Calculated properties

Task: estimate the r2SCAN result for Ca3La2Te2O12 in P21/c.
Answer: cell volume per atom 14.0 A^3/atom

Task: estimate the r2SCAN result for MgSc₂C in P4/nmm, No. 129.
Answer: cell volume per atom 18.4 A^3/atom

Q: What does r2SCAN give for KBa₇Sr₇Cm(O₂)₁₆ in P1, No. 1?
A: The cell volume per atom is 15.6 A^3/atom.

Task: estimate the r2SCAN result for In₂Tl₂Ca₂N in P3̄m1, No. 164.
Answer: cell volume per atom 25.0 A^3/atom

Q: What does r²SCAN+rVV10 give for In3GaP4 in P-4m2?
A: The cell volume per atom is 24.1 A^3/atom.

Task: estimate the r2SCAN result for CdSr₅P₂F in I4/mcm, No. 140.
Answer: cell volume per atom 29.7 A^3/atom

Q: What does r²SCAN+rVV10 give for Gd₃KO₄Br₂ in P4/mmm, No. 123?
A: The cell volume per atom is 20.0 A^3/atom.

Task: estimate the r²SCAN+U result for MoY₂O₆ in C2/c, No. 15.
Answer: cell volume per atom 12.7 A^3/atom
As measured, MoY2O6 (C2/c) has a volume of 12.70 Å³/atom (diffraction).

Q: What does r2SCAN give for Mg₂B in P3̄m1, No. 164?
A: The cell volume per atom is 15.9 A^3/atom.

Q: What does r²SCAN+rVV10 give for Ag₁₃Te in P1̄, No. 2?
A: The cell volume per atom is 18.5 A^3/atom.

Task: estimate the r2SCAN result for GaFeRh₂ in I4/mmm, No. 139.
Answer: cell volume per atom 13.4 A^3/atom

Task: estimate the r2SCAN result for MgRbSb in P4/nmm, No. 129.
Answer: cell volume per atom 34.1 A^3/atom